According to DFT (r2SCAN), rhombohedral Ca2Ni12Cu5 [R-3m] has a volume of 12.6 Å³ per atom.
At the r2SCAN+U+rVV10 level, monoclinic TlMnTiCl6 [Cc] shows a volume of 27.6 Å³ per atom.
According to r2SCAN+rVV10, monoclinic Rb3Pm2ScTe6 [C2/m] has a mean electron mass of 0.58 electron masses.
At the hybrid DFT (HSE06) level, Fr2OsF6 [P-3m1] shows a calculated band gap of 2.33 eV.
Experiment gives SmCu2In (Fm-3m) a volume of 19.07 Å³/atom (diffraction). At the DFT (r2SCAN) level, Heusler SmCu2In shows a volume of 18.5 Å³ per atom.
According to DFT (r2SCAN), orthorhombic LaPdIn4 [Cmcm] has a nearest neighbours (Pd–In) of 2.65 Å, a nearest neighbours (In–In) of 2.95 Å and a nearest neighbours (La–In) of 3.23 Å.
At the DFT (r2SCAN) level, TaNb3Zn8 [P3m1] shows an elastic constant (C11) of 287 GPa, an elastic constant (C12) of 86.5 GPa, an elastic constant (C13) of 96.5 GPa, an elastic constant (C33) of 291 GPa, an elastic constant (C44) of 91.3 GPa and an elastic constant (C14) of 0.5 GPa.
According to DFT (r2SCAN), hexagonal LaCeH2S2 [P-6m2] has a volume of 17.8 Å³ per atom.
At the r2SCAN+U level, monoclinic Ca2CoNpO6 [P21/c] shows a volume of 12.7 Å³ per atom.
At the r2SCAN+rVV10 level, GdHoH2I4 [P-6m2] shows a net moment without the 4f moments of Ho of 0.00 μB per formula unit.
At the DFT (r2SCAN) level, Y2Zr [C2/m] shows a net moment of 0.00 μB per atom.
At the DFT (r2SCAN) level, orthorhombic MnFeGa2 [Pmmm] shows a log moment slope with log volume of 0.72 and a hydrostatic bulk modulus of 120 GPa.
At the DFT (r2SCAN) level, orthorhombic PrCoAl4 [Pmma] shows a mean Bader basin volume (Pr) of 21.6 Å³, a mean Bader basin volume (Co) of 30.4 Å³ and a mean Bader basin volume (Al) of 13.6 Å³.
At the r2SCAN+U level, triclinic Cr7(PO4)6 [P-1] shows a bulk over shear modulus of 2.07, a longitudinal sound speed of 7.82 km/s, a transverse sound speed of 4.24 km/s, a mean sound speed of 4.73 km/s, a Debye temperature of 634 K and a minimum lattice thermal conductivity of 1.8 W/(m K).
According to r2SCAN+rVV10, tetragonal Cs2SnI5Cl [I4mm] has an electron density of states mass of 0.25 m_e, an effective density of conduction states at 300 K of 3.1e+18 per cm³, a distance to the next conduction band of 3.90 eV, a hole mass of 1.0 m_e, a hole density of states mass of 2.0 m_e and an effective density of valence states at 300 K of 7.1e+19 per cm³.
At the DFT (r2SCAN) level, tetragonal Ca2ScPt3Ge4 [P-4m2] shows a states at the Fermi level of 0.47 per eV per atom.
According to r2SCAN+rVV10, monoclinic Ga2Te3 [P21/c] has a mean Bader charge (Ga) of 0.68 e and a mean Bader charge (Te) of -0.45 e.
At the DFT (r2SCAN) level, tetragonal SrPb3F8 [I4/mmm] shows a volume of 17.0 Å³ per atom.
At the r2SCAN+rVV10 level, trigonal ordered W0.75Mo0.25SeS [P3m1] shows a field gradient Vzz (Mo) of -8.46 ×10²¹ V/m², a field gradient's asymmetry (Mo) of 0.00, a quadrupole coupling size (Mo) of 4.50 MHz and a highest NQR line (Mo) of 1.35 MHz.
According to r2SCAN+U, monoclinic Ag2Mn3V3O12 [C2/c] has an electrons per atom (filled shells, Ag 4d) of 9.9, a band centre from the valence band top (filled shells, Ag 4d) of -2.25 eV, an electrons per atom (filled shells, Mn 3d) of 5.0, a band centre from the valence band top (filled shells, Mn 3d) of -3.27 eV, an electrons per atom (filled shells, V 3d) of 2.9 and a band centre from the valence band top (filled shells, V 3d) of -4.72 eV.
According to DFT (r2SCAN), orthorhombic V2RhPt5 [Amm2] has a magnetisation of 0.13 T and a spin polarisation at Fermi level of 59 %.
At the DFT (r2SCAN) level, tetragonal MgNi2RhB [P4/mmm] (remark: metallic, and in good metals electrons carry most of the heat) shows a bulk over shear modulus of 1.97, a longitudinal sound speed of 6.45 km/s, a transverse sound speed of 3.55 km/s, a mean sound speed of 3.95 km/s, a Debye temperature of 515 K and a minimum lattice thermal conductivity of 1.4 W/(m K).
At the DFT (r2SCAN) level, tetragonal ordered LaAu2Ga1.5Al0.5 [P-4m2] shows a states at the Fermi level of 0.53 per eV per atom.
According to DFT (r2SCAN), Sr3Cu2O7 [I4/mmm] has a colour CIELAB (L*) of 75, a colour CIELAB (a*) of 4, a colour CIELAB (b*) of 8 and a colour CIELAB (C*) of 9.